| Formula | Symmetry | Case | Functional | Remark | Result | experiment |
|---|---|---|---|---|---|---|
| russellite bismuth tungstate | - | - | DFT (r2SCAN) | - | formation energy per atom -1.84 eV per atom | formation enthalpy = -1441 kJ/mol (oxide-melt solution calorimetry) |
| Li3Zn2SbO6 | C2/m | Li_{Zn} center, in the growth that favours it most | r2SCAN with HSE06 band edges | further charges may be stable | defect formation energy at the valence band maximum (q = +1) 1.38 eV; defect formation energy at the valence band maximum (q = 0) 0.86 eV; defect formation energy at the valence band maximum (q = -1) 1.90 eV | - |